DFT results

| formula | space group | experiment | method | result |
|---|---|---|---|---|
| Ba2ZnSO6 | R-3m | - | PET-MAD-S 1.6 (machine-learned potential) | G_Hill 68.69 GPa; E_VRH 174.0 GPa; elastic modulus C11 228.8 GPa; elastic modulus C12 80.19 GPa; elastic modulus C13 63.73 GPa; elastic modulus C33 244.3 GPa |
| LuCr4Cu3O12 | Im-3 | - | SevenNet-0 (machine-learned potential) | G_Hill 63.26 GPa; E_VRH 172.0 GPa; elastic modulus C11 274.9 GPa; elastic modulus C12 168.5 GPa; elastic modulus C44 71.00 GPa; Poisson's ratio (Voigt–Reuss–Hill average) 0.359 |
| Cs2NaCrF6 | Fm-3m | - | DFT-PBEsol | G_Hill 20.24 GPa; E_VRH 52.16 GPa; elastic modulus C11 60.54 GPa; elastic modulus C12 31.41 GPa; elastic modulus C44 25.23 GPa; highest spin magnetic moment among all atomic sites 2.506 Bohr magnetons |
| Zr2Ge | P4/nmm | - | PET-MAD-S 1.6 (machine-learned potential) | G_Hill 39.45 GPa; E_VRH 105.3 GPa; elastic modulus C11 124.8 GPa; elastic modulus C12 100.1 GPa; elastic modulus C13 75.00 GPa; elastic modulus C33 213.8 GPa |
| Ba2CaSeO6 | Fm-3m | - | DFT-r2SCAN | G_Hill 75.33 GPa; E_VRH 187.9 GPa; elastic modulus C11 232.6 GPa; elastic modulus C12 69.79 GPa; elastic modulus C44 71.54 GPa |
| PbBiPO6 | P312 | - | SevenNet-0 (machine-learned potential) | G_Hill 36.48 GPa; E_VRH 98.29 GPa; elastic modulus C11 200.2 GPa; elastic modulus C12 123.5 GPa; elastic modulus C13 66.09 GPa; elastic modulus C33 118.7 GPa |
| MnZnSc4Se8 | F-43m | - | PET-OMat-S (machine-learned potential) | G_Hill 22.81 GPa; E_VRH 60.74 GPa; elastic modulus C11 82.92 GPa; elastic modulus C12 48.68 GPa; elastic modulus C44 27.64 GPa; Poisson's ratio (Voigt–Reuss–Hill average) 0.332 |
| VSi | P213 | - | PET-OMat-S (machine-learned potential) | G_Hill 61.88 GPa; E_VRH 165.3 GPa; elastic modulus C11 293.0 GPa; elastic modulus C12 104.8 GPa; elastic modulus C44 46.45 GPa; Poisson's ratio (Voigt–Reuss–Hill average) 0.336 |
| Sc2Rh4Au2B | I4/mmm | - | MACE-MPA-0 (machine-learned potential) | G_Hill 52.23 GPa; E_VRH 142.2 GPa; elastic modulus C11 263.9 GPa; elastic modulus C12 100.1 GPa; elastic modulus C13 140.9 GPa; elastic modulus C33 243.0 GPa |
| HgSnSTe | P2/m | - | PET-OMAD-S (machine-learned potential) | G_Hill 21.92 GPa; E_VRH 57.93 GPa; Poisson's ratio (Voigt–Reuss–Hill average) 0.321; speed of sound (longitudinal, polycrystalline) 3.239 km s⁻¹; shear sound speed (polycrystalline) 1.663 km s⁻¹; elastic-constant Debye temperature TD 189.4 K |
| Cu2CdSiS2Se2 | Fmm2 | - | DFT-r2SCAN | G_Hill 28.14 GPa; E_VRH 74.87 GPa; Poisson's ratio (Voigt–Reuss–Hill average) 0.330; speed of sound (longitudinal, polycrystalline) 4.755 km s⁻¹; shear sound speed (polycrystalline) 2.394 km s⁻¹ |
| fcc Ir | Fm-3m | shear modulus = 214 GPa, Young's modulus = 528 GPa, C11 = 580 GPa (fcc, 298 K), C12 = 242 GPa (fcc, 298 K), C44 = 256 GPa (single crystal, 300 K), Poisson's ratio = 0.26 | GFN1-xTB (tight binding) | G_Hill 108.5 GPa; E_VRH 277.7 GPa; elastic modulus C11 348.3 GPa; elastic modulus C12 141.7 GPa; elastic modulus C44 112.0 GPa; Poisson's ratio (Voigt–Reuss–Hill average) 0.280 |